[PBE+U] monoclinic Co₂Li₇RbO₆ (C2/m): magnetic moment = 0.00 μB per atom
[PBEsol] orthorhombic AlKSTe (Pmm2): volume = 31.6 Å3/atom
[PBE+D3] In₂ZnO₄, two-dimensional crystal: electronic density of states near the Fermi level (within about 0.2 eV) = 0.182 states/eV per atom
[PBEsol0] trigonal Al₃AsP₂ (P3m1): calculated E_g (direct) = 3.932 eV
[PBE] tetragonal AlLaO₃ (I4/mcm), +3% uniaxial strain along [001], other dimensions held: calculated bandgap energy = 3.25 eV [expt.: unstrained AlLaO3 (R-3c): band gap = 5.6 eV (single crystal, optical measurement)]
[GW (G0W0 from PBEsol)] SnSSe (P-3m1), -1.6% biaxial strain in the (0001) plane: calculated bandgap energy = 1.22 eV [expt.: SnSSe (alloy, P-3m1): band gap = 1.59 eV (nanostructure, diffuse reflectance)]
[PBE] rhombohedral TiFe₂PbO₆ (R3): largest atomic spin magnetic moment = 3.897 Bohr magnetons
[PBEsol] Sc₂PCl₂I, two-dimensional crystal, +3% biaxial strain in its plane: electron affinity χ = 3.68 eV